Calculated properties

Formula  Symmetry  System  Functional  Remark  Result  measured
In3MgBa2  Cm  under biaxial strain of +0.75% in the (001) plane  r2SCAN+SOC  -  density of states within about 0.2 eV of the Fermi level 0.487 states/eV per atom  -
Cu2Sb-type manganese aluminum germanide  -  under 10 GPa pressure  PBEsol  -  net moment 0.58 μB per atom  MnAlGe (P4/nmm): net moment 0.567 μB/atom (extrapolated to 0 K, by magnetisation measurements, on a single crystal)
Mg2Hg4Se5Te  P3m1  on the lattice of Mg2Cd4Se5Te  HISS  -  calculated smallest direct gap 0.386 eV  -
ZnSeF  C2  under biaxial strain of +2.4% in the (001) plane  HSE06  -  volume 23.7 Å³ per atom  -
V2HfC2N  P3m1  -  PET-OMat-S (machine-learned potential)  -  elastic constant C44 168.7 GPa; Poisson's ratio (Hill average) 0.235; longitudinal speed of sound in a polycrystal 7.269 km/s; transverse speed of sound in a polycrystal 4.278 km/s; elastic Debye temperature 653.9 K  -
NaAsS2  Pm  -  AK13  doubtful  mean electronic relative permittivity 6.959; long-wavelength refractive index (mean over directions) 2.638  -
Cu2InAlSSe3  P1  -  PBEsol  without LO-TO splitting  top optical phonon 398 cm⁻¹  -
Cu2Sc3Mg  P4/mmm  -  PET-MAD-S 1.6 (machine-learned potential)  without LO-TO splitting  top optical phonon 252 cm⁻¹  -
Cd8S2Te3Se3  P1  -  vdW-DF-C09  -  calculated band gap 0.72 eV  -
Al2Sc6NO  Fm-3m  -  WC  -  density of states within about 0.2 eV of the Fermi level 0.529 states/eV per atom  -
Cs2Li2SnO4  C2/m  -  DD-r2SCANH  -  calculated smallest direct gap 5.798 eV  -
Ru3NbTaLa  I4/mmm  -  BEEF-vdW  -  energy of formation -0.29 eV per atom  -